First-principles data

compound & space group & case & experimental value & theory & remark & magnetization M [μ_B/atom] \\
\hline
MnSn2 & P4/mmm & - & - & DFT (LDA) & not the ground state & 0.95 \\
tetragonal Ru$_{3}$Co$_{2}$ & #139 & +2.4% strain along [001], no Poisson relaxation & - & DFT (r2SCAN) & doubtful: it relaxed to a cell whose proportions differ from the given one's by over 8% & 1.06 \\
FeTe & Fm-3m & - & - & DFT (r2SCAN) & not the ground state & 1.78 \\
tetragonal UCuAs$_{2}$ & #129 & - & saturation moment per atom = 0.3175 μB (single crystal, magnetisation) & optB88-vdW & - & 0.52 \\
tetragonal CoPt$_{2}$Pd & #123 & up-down-up-down spin configuration & - & WC & - & 0.00 \\
Co4Cu3 & I4/mmm & - & - & vdW-DF-cx & - & 0.85 \\
hexagonal FeSi & #191 & - & FeSi (phase not stated): saturation moment per atom = 0.1 μB (5 K, disordered alloy, per Fe atom, magnetisation measurements) & MS2 & - & 0.67 \\
tetragonal NpCuPO & #129 & [001] axis strained uniaxially by +1.6% & - & hybrid DFT (HSE06) & - & 0.75 \\
tetragonal Ni$_{2}$FeCo & #119 & - & - & hybrid DFT (HSE06) & - & 1.60 \\
orthorhombic Sc$_{3}$Mn$_{2}$PtGe$_{3}$ & #38 & magnetic ordering: ferromagnetic & - & r2SCAN+rVV10 & - & 0.84 \\
ScCr2AlO6 & R3 & +0.8% uniaxial strain along [0001] & - & hybrid DFT (HSE06) & - & 0.60 \\
monoclinic Co$_{2}$Cu$_{3}$Pt$_{3}$ & #6 & - & - & DFT (r2SCAN) & - & 0.58 \\